DFT results

orthorhombic SnGe<sub>2</sub>SiO<sub>8</sub> (space group Cmmm, No. 65) by rigid-ion Morse (force field) → volume 10 Å³ per atom
hexagonal CoMn (space group P-6m2, No. 187), +1.5% uniaxial strain along [0001] by MEAM (force field) → volume 12 Å³ per atom
rock-salt AlN, -4.5% biaxial strain in the (110) plane, other dimensions held by DFT (r2SCAN) (remark: without LO-TO splitting) → highest zone-center phonon 649 cm⁻¹; vs measured: AlN (F-43m): highest zone-centre phonon 646 cm⁻¹ (film, infrared spectroscopic ellipsometry)
Sn2S3O12 (space group R-3), -3% biaxial strain in the (0001) plane by HSE06@PBE → theoretical band gap 4.4 eV